[GGA-PBE] Si3N4, (0001) film, about 7 Å thick, with As for the outermost N: ionization energy = 5.33 eV
[GGA-PBE] zinc blende CdO: volume = 17.1 Å³/atom; vs expt.: CdO (Fm-3m): volume = 12.95 Å³/atom (diffraction)
[LDA] B3 AlAs, neutral Al on the As site (Al(As)), 32 atoms/cell (remark: doubtful: the moment doesn't fit the electron count, so bands are partly filled on this k-mesh): net spin moment of the cell = 0.885 μB, largest spin moment on one atom = 0.086 μB
[GGA-PBE] La2NP (R-3m, No. 166), O on the N site (O(N)), +1% equibiaxial strain in (0001) ∥ cubic {111}, replacing 1 in every 7: substitution energy = -3.67 eV
[HSE] (100)-oriented ordered MgSn0.5Si0.5N2 surface (I-4, No. 82), 4.7 Å thick: calculated smallest direct gap = 1.976 eV
[PBE+U] CaCuO2 (P4/mmm): density of states within about 0.4 eV of the Fermi level = 0.177 states/eV per atom
[SevenNet-0 (machine-learned potential)] La3YSc4O12 (Pm, No. 6): volume = 13.3 Å³/atom
[GGA-PBEsol] AuSn2 (Pbca), (001) surface, 17.7 Å film: density of states within about 0.2 eV of the Fermi level = 0.474 states/eV per atom
[GGA-PBE] tetragonal Pb3O4, Sn on the Pb site (Sn(Pb)) (6-fold site), on 1 of 12 sublattice sites: calculated widest gap near the Fermi level = 1.275 eV, calculated gap between filled and empty levels = 1.275 eV; vs expt.: undoped Pb3O4 (P42/mbc): band gap = 2.1 eV (diffuse reflectance spectroscopy)
[PET-OMat-S+D3(BJ) (machine-learned potential)] ordered W0.5Mo0.5Se2 (P-6m2, No. 187), Nb on the Mo site (Nb(Mo)), on 1 of 4 sublattice sites: substitution energy = -0.56 eV
[GGA-PBE] Li2HgI4 (P-42m, No. 111), neutral Li-site vacancy (V(Li)), 28 atoms/cell: net spin moment of the cell = 0.998 μB, largest spin moment on one atom = 0.127 μB
[PET-OMat-S+D3(BJ) (machine-learned potential)] In2GaAl3P6 (Cm, No. 8): formation energy = -0.40 eV/atom
[r2SCAN+D3(BJ)] ZrPtS2Se2 (P3m1), Br substituting for S (next to 3 Zr), 1 in 8: density of states within about 0.4 eV of the Fermi level = 0.202 states/eV per atom
[LDA] Hf2TiC3 (P-3m1, No. 164), Nb on the Ti site (Nb(Ti)), on 1 of 4 sublattice sites: density of states within about 0.4 eV of the Fermi level = 0.185 states/eV per atom
[HSE06@PBE] r-BN (R3m, No. 160), 2D form, 3-layer stack: calculated smallest direct gap = 5.786 eV; vs expt.: BN (hexagonal (layered), P63/mmc): smallest direct gap = 6.42 eV (film, 300 K, photocurrent excitation spectroscopy)
[HSE] SbVC2 (R3m, No. 160), 2D form, thickness 1 layer (remark: doubtful: the step to a band edge, which was taken from another method's bands, may not hold here): ionization energy = 6.33 eV
[WC] In5P2AsSb2 (R3m), (11-20) surface, 6.5 Å film: calculated smallest direct gap = 0.596 eV
[GGA-PBE] (010)-oriented MgZn2S3 surface (Cm, No. 8), 5.7 Å thick (remark: doubtful: it includes the strain energy of another functional's geometry): surface energy = 0.51 J/m2
[vdW-DF-C09] (100)-oriented Co2AgCu4 surface (C2/m, No. 12), 5.3 Å thick: work function = 4.70 eV
[GGA-PBEsol] (100)-oriented LiBGeO4 surface (I-4, No. 82), 9.0 Å thick: electron affinity = 3.78 eV
[GGA-PBE] (110)-oriented HfPdBi surface (I4mm, No. 107), 9.6 Å thick: mean distance to the nearest neighbour = 2.808 Å, distance between the film's outermost nuclei = 7.564 Å, shortest distance between two atoms = 2.606 Å
[GGA-PBE] (110)-oriented chalcopyrite CuInSe2 surface, 8.2 Å thick (remark: doubtful: it includes the strain energy of another functional's geometry): surface energy = 0.31 J/m2
[GGA-PBE] Si7C (P-43m, No. 215), neutral Si on the C site (Si(C)), 32 atoms/cell: density of states within about 0.4 eV of the Fermi level = 0.053 states/eV per atom
[SevenNet-l3i5 (machine-learned potential)] ordered In0.4Ga0.6As (R3m, No. 160): formation energy = -0.28 eV/atom
[LDA (VWN)] FeCoMn2 (F-43m, No. 216): net magnetic moment = 1.67 μB/atom
[PBE+D3(BJ)] Pb2BrI3 (P3m1), neutral Pb vacancy (next to 3 Br and 3 I), 24-atom cell, from the pure elements: formation energy = 3.84 eV
[GGA-PBE] MgZn4O5 (R3m), neutral O vacancy (site 3 of 5), 30-atom cell: mean outward shift of the defect site's first shell of neighbours = -0.183 Å, largest shift of a host atom = 0.252 Å
[PBE+D3(BJ)] Na2Au3 (Immm), (100) surface, 7.1 Å film: work function = 4.10 eV
[GGA-PBE] (11-20)-oriented 2H-AlN surface, 9.3 Å thick: calculated band gap = 3.04 eV; vs expt.: bulk AlN (2H, P63mc): band gap = 6.2 eV (direct)
[MACE-MPA-0 (machine-learned potential)] ordered Cs0.5Rb0.5O3Cl (R3m, No. 160): volume = 21.0 Å³/atom
[r²SCAN] (100)-oriented orthorhombic NiGe surface (Pnma, No. 62), 10.8 Å thick: work function = 4.75 eV
[r²SCAN] (100)-oriented ordered InAs0.8Sb0.2 surface (I-4m2, No. 119), 4.4 Å thick: ionization energy = 5.02 eV